According to LDA (VWN), NaGaAs in C2/m (strained +2.25% in shear between [001] and [010]) has a computed band gap of 0.00 eV. According to AM05, Ti2InS in R3m has a D(E) averaged from about 0.2 eV below to about 0.2 eV above E_F of 0.813 states/eV per atom and a mean Fermi speed of 2.536 10⁵ m/s. At the PBEsol level, ZnHgSe2 in P-4m2 shows a cell volume per atom of 25.5 Å³/atom. According to MACE-MPA-0 (machine-learned potential), Ba3Sn2O7 in Cmmm has a formation energy per atom of -2.34 eV per atom. According to PBEsol, Ti4Al3Ag in I4/mmm has a polycrystalline P-wave velocity of 6.392 km/s, a transverse wave speed c_T in a polycrystalline solid of 3.460 km/s and a Debye characteristic temperature from elastic data of 457.2 K. At the MACE-MPA-0 (machine-learned potential) level, TiAuZn2 in P4/mmm shows a frequency of the lowest Γ-point optical mode (negative values denote imaginary frequencies) of 57.58 cm^-1. According to SOGGA11, VWB2 in Amm2 (at 10 GPa) has a cell volume per atom of 9.7 Å³/atom. At the r2SCAN level, HfZrO4 in Pmn21 (+1.5% uniaxial strain along [100]) shows a maximum first-shell Hf–neighbour separation r_max of 2.608 angstrom and an average transverse strain of -0.352 %. According to PET-MAD-S 1.6+D3(BJ) (machine-learned potential), KBiO2 in C2/c (+3% (010) biaxial strain) has an E_strained − E_unstrained of 10.44 meV atom⁻¹ and a mean in-plane stress σ_∥ (positive = tensile) of 2.944 GPa. According to PBEsol, HfZr2Pd in P4/mmm has a frequency of the lowest Γ-point optical mode (negative values denote imaginary frequencies) of 91.71 cm^-1. According to HISS, CsK2TlCl4 in P2/m has a bulk modulus B of 17 GPa. At the HSE06 level, RbCsAg3AuAs2 in Cm (constrained to the RbCsAg3AuP2 lattice) shows a computed min. direct gap of 1.534 eV. According to PBEsol, ZnMg3SeTeS2 in Pmm2 has a formation energy per atom of -1.03 eV per atom. According to r2SCAN, LiCaRuGa3 in R3m has a cell volume per atom of 17.5 Å³/atom. According to HISS, B11 TiAg (+0.8% axial strain in the [110] direction) has a cell volume per atom of 17.3 Å³/atom. When unstrained TiAg (P4/mmm) is measured, the volume is 17.17 Å³/atom (diffraction). According to PBEsol, MgHg4S3Te2 in R3m has a frequency of the lowest Γ-point optical mode (negative values denote imaginary frequencies) of 15.32 cm^-1.